Simulation summary

According to hybrid DFT (HSE06), I6Rb2Zr in No. 225 has a volume of 45.2 Å³ per atom.
At the DFT (PBEsol) level, Bi2O6Te in No. 68 (constrained to the Bi2SeO6 lattice) (remark: doubtful) shows a mean electronic relative permittivity of 6.305 and a long-wavelength refractive index (mean over directions) of 2.511.
According to DD-r2SCANH, Ag2BaSb2Sr in No. 115 (constrained to the Na2BaSrSb2 lattice) has a calculated smallest direct gap of 0.891 eV.
According to DFT (r2SCAN), CaCdO6SrTe in No. 8 has a volume of 13.4 Å³ per atom.
At the DFT (PBEsol) level, Ba2TiSnSe6 in Fm-3m shows a bulk modulus of 54 GPa.
According to MACE-MPA-0 (machine-learned potential), BaMgTl3 in No. 119 has a volume of 33.0 Å³ per atom.
At the DFT (r2SCAN) level, BeHgS2 in No. 8 shows a lattice constant a of 12.43 Å, a lattice constant b of 3.705 Å, a lattice constant c of 6.780 Å, a density of 5.881 g/cm³, a mean distance to the nearest neighbour of 2.216 Å and a β of the conventional cell of 98.12 °.
At the DFT (PBEsol) level, InN6Y5 in No. 10 (+2.4% biaxial strain parallel to (010), zero out-of-plane strain) shows a calculated band gap of 0.56 eV.
At the DFT (LDA) level, TiCu2Al in Fm-3m (+0.8% biaxial strain in the (001) plane) shows a lowest optical phonon at the zone centre (negative if imaginary) of 144.5 cm⁻¹.
At the DFT (PBEsol) level, Rb2AuI in P4/mmm shows an elastic Debye temperature of 124.6 K.
According to DFT (r2SCAN), Zr3NiPdCuAl3 in P-6 has a volume of 16.7 Å³ per atom.
At the DFT (LDA) level, SeSr3Te2 in No. 164 shows an elastic Debye temperature of 233.3 K.
At the DFT (r2SCAN) level, CrFeMn2Ta2 in No. 12 (remark: doubtful) shows a density of 11.74 g/cm³, a mean distance to the nearest neighbour of 2.547 Å, a lattice constant a of 8.304 Å, a lattice constant b of 4.959 Å, a lattice constant c of 4.834 Å and a β of the conventional cell of 124.6 °.
At the DFT (PBEsol) level, NiO6RuSr in No. 149 shows a net magnetic moment of 0.22 μB per atom.
At the MN15 level, C2MnN2S2 in No. 2 shows a net magnetic moment of 0.00 μB per atom.
At the r2SCAN+D3(BJ) level, Hf3SSe4Te in No. 156 shows a formation energy of -1.50 eV per atom.
According to DFT (PBEsol), Li5Pt in No. 189 (remark: without LO-TO splitting) has a highest zone-center phonon frequency of 458 cm⁻¹.
According to rVV10, S2Sb2Se in No. 166 ((0001) biaxial strain, ε = -0.75%) has a lowest optical phonon at the zone centre (negative if imaginary) of 52.03 cm⁻¹.
According to MACE-MPA-0 (machine-learned potential), PdSiZr in No. 189 has a volume of 16.6 Å³ per atom.
At the DFT (r2SCAN) level, FePd5Ru2 in No. 139 (remark: not the ground state) shows a density of states within about 0.2 eV of the Fermi level of 1.008 states/eV per atom, a spin polarisation near the Fermi level of 3.09 % and a largest spin moment on one atom of 3.596 μB.
At the optB88-vdW level, NiAs-type ScTe shows a density of states within about 0.2 eV of the Fermi level of 0.889 states/eV per atom.
At the hybrid DFT (HSE06) level, 3C-AlN shows a calculated band gap of 4.63 eV. When it is measured, the band gap is 5.4 eV (zincblende, 298 K).
At the r2SCAN+D3(BJ) level, KSe4TaTl2 in No. 121 (remark: doubtful) shows a mean electron effective mass of 1.06 electron masses.
At the SevenNet-0 (machine-learned potential) level, CuInO3SSr2 in No. 129 ((001) biaxial strain, ε = -0.8%) (remark: without LO-TO splitting) shows a highest zone-center phonon frequency of 621 cm⁻¹.
At the hybrid DFT (HSE06) level, C2Ga2V3W in No. 156 shows a calculated band gap of 0.00 eV.
According to HSE12s, BCr in No. 63 has a volume of 8.0 Å³ per atom. Experimentally, BCr (Cmcm) has a volume of 8.50 Å³/atom (diffraction).
At the MS-B86bl level, CGe6Si in No. 160 (+1% [0001] uniaxial strain, lateral dimensions fixed) shows a density of states within about 0.2 eV of the Fermi level of 0.061 states/eV per atom.
According to vdW-DF, CsLiS in No. 166 has a calculated smallest direct gap of 1.403 eV.
At the B3PW91 level, Cu3PS4 in No. 31 ((001) biaxial strain, ε = -1.6%) shows a calculated smallest direct gap of 2.841 eV.
At the rVV10 level, Li2TeIBr5 in Cm shows a bulk modulus of 17 GPa.
According to PET-OMat-S (machine-learned potential), CaCuIn5 in No. 123 has an elastic constant C44 of 12.82 GPa, a Poisson's ratio (Hill average) of 0.326, a longitudinal speed of sound in a polycrystal of 2.931 km/s, a transverse speed of sound in a polycrystal of 1.490 km/s and an elastic Debye temperature of 170.8 K.
According to BLYP, CdSnAsSb in R3m has a volume of 34.9 Å³ per atom.